| crystal | symmetry | case | experiment | method | remark | formation energy [eV/atom] |
|---|---|---|---|---|---|---|
| VPt$_3$ | #221 | - | VPt3 (I4/mmm): formation enthalpy = -110 kJ/mol (direct synthesis calorimetry at 1473 K) | SevenNet-l3i5 (machine-learned potential) | - | -0.45 |
| BaPbTi2O6 | Pmm2 | - | - | SevenNet-0 (machine-learned potential) | - | -2.74 |
| RuCoH3 | Cmcm | - | - | MACE-MPA-0 (machine-learned potential) | - | 0.15 |
| Sr2RuHfO6 | I4/m | - | - | GGA-PBE | - | -2.61 |
| Co$_4$HfZrSi$_4$ | #12 | - | - | GGA-PBEsol | - | -0.85 |
| In$_3$Ga$_2$AlP$_6$ | #8 | - | - | SCAN | doubtful: it includes the strain energy of another functional's geometry | -0.42 |
| α-Pb$_3$V$_2$O$_8$ | - | - | Pb3V2O8 (P21/c): formation enthalpy = -2374 kJ/mol (298 K) | BLYP | doubtful: it includes the strain energy of another functional's geometry | -2.00 |
| InAlSb$_2$ | #26 | - | - | PET-OMat-S (machine-learned potential) | - | -0.12 |
| Mg$_2$PBr | #160 | - | - | PBE+D3(BJ) | - | -0.79 |
| perovskite NaSbO$_3$ | - | started as Pnma | - | GGA-PBEsol | - | -1.57 |
| Ta5NbN6 | Cm | - | - | r²SCAN | - | -1.35 |
| Fe$_3$Ni$_2$ | #71 | - | - | GGA-PBE | - | 0.00 |
| V3NbC4 | Cmmm | - | - | GGA-PBE | - | -0.49 |
| Pt$_2$PdNiGe$_4$ | #6 | - | - | GGA-PBE | - | -0.38 |
| FeCSe$_3$ | #167 | - | - | revTPSS | doubtful: it includes the strain energy of another functional's geometry | 0.35 |
| SbB$_2$N$_3$ | #63 | - | - | SevenNet-0 (machine-learned potential) | doubtful: it includes the strain energy of another functional's geometry | -0.36 |
| GeS | #186 | - | GeS (Pnma): formation enthalpy = -69 kJ/mol (298 K) | GGA-PBE | - | -0.11 |
| BaMnSb$_2$ | #139 | - | - | LDA | not the ground state; doubtful: it includes the strain energy of another functional's geometry | -0.31 |
| Pd$_2$Ge | #194 | - | - | GGA-PBEsol | - | -0.44 |
| ZrW3Si4 | Cmc21 | - | - | MACE-MPA-0 (machine-learned potential) | - | -0.15 |
| normal spinel Mg$_2$SnO$_4$ | - | - | - | LDA | - | -2.59 |
| RhPtCu6 | P-6m2 | - | - | GGA-PBE | - | -0.03 |
| TiZr$_2$O$_6$ | #21 | - | - | GGA-PBEsol | - | -3.14 |
| Fe3Ni3AlSb | Amm2 | - | - | GGA-PBEsol | - | -0.15 |